Computed values

Compound	Symmetry	Case	Functional	Remark	Result	experimental value
GeS	No. 160	-	LDA	-	volume 18.7 Å³ per atom	GeS (Pnma): volume = 20.54 Å³/atom (diffraction)
LaB12Pb	No. 123	+2% (001) biaxial strain	PBEsol	-	density of states within about 0.4 eV of the Fermi level 0.102 states/eV per atom; energy relative to the unstrained cell 11.18 meV/atom; mean in-plane stress, positive in tension 8.505 GPa	-
RuIrGeSi	No. 99	-	MACE-MPA-0 (machine-learned potential)	without LO-TO splitting	highest zone-center phonon 351 cm⁻¹	-
Cs2AuGaCl6	No. 225	-	PBEsol	-	density 4.751 g/cm³; mean distance to the nearest neighbour 2.670 Å; lattice constant a 10.14 Å; mean distance from the Cs site to its 12 nearest neighbours 3.586 Å	-
ZrSiC2	No. 186	-	PBEsol	-	volume 13.1 Å³ per atom	-
In2AlGaS6	R3	-	PBE0@PBE	-	computed smallest direct gap 2.345 eV	-
W2Mo2SeS7	Cm	+2% biaxial strain in the (100) plane	GFN1-xTB (tight binding)	-	volume 18.1 Å³ per atom	-
FeSi	No. 198	keeping the OsSi lattice	revPBE	-	magnetic moment 0.55 μB per atom	unstrained FeSi (phase not stated): saturation moment per atom = 0.1 μB (5 K, disordered alloy, per Fe atom, magnetisation measurements)
Fe	No. 225	-	PBE	doubtful	density of states within about 0.2 eV of the Fermi level 1.606 states/eV per atom; mean Fermi velocity 3.768 10⁵ m/s; shear modulus (Hill average) 175.2 GPa; Young's modulus (Hill average) 435.8 GPa; elastic constant C11 424.2 GPa; elastic constant C12 213.3 GPa	Fe (Im-3m): Young's modulus = 211.4 GPa (293 K, soft iron); Fe (bcc, Im-3m): shear modulus = 81 GPa
AlNbC2	P63mc	-	PBE	-	lowest optical phonon at the zone centre (negative if imaginary) 86.02 cm⁻¹	-
La2Sc2PbSi	No. 107	-	r2SCAN	doubtful: it includes the strain energy of another functional's geometry	formation energy -0.64 eV per atom	-
RbPbI2Br	No. 47	-	LDA	-	hole mass (harmonic mean over directions) 0.337 m_e	-
LiInF2	No. 123	-	PBE	-	formation energy -1.94 eV per atom	-
α-NaVO3	-	-0.5% (100) biaxial strain	SevenNet-0 (machine-learned potential)	-	volume 15.0 Å³ per atom	unstrained NaVO3 (Cc): volume = 13.74 Å³/atom (diffraction)
cubic WC	-	-	PBEsol	-	density of states within about 0.2 eV of the Fermi level 0.521 states/eV per atom	-
CoFe	P-6m2	-1% uniaxial strain along [0001]	PBEsol	doubtful	density of states within about 0.2 eV of the Fermi level 1.729 states/eV per atom; mean Fermi velocity 2.536 10⁵ m/s; energy relative to the unstrained cell 1.508 meV/atom; uniaxial stress, positive in tension -5.346 GPa	-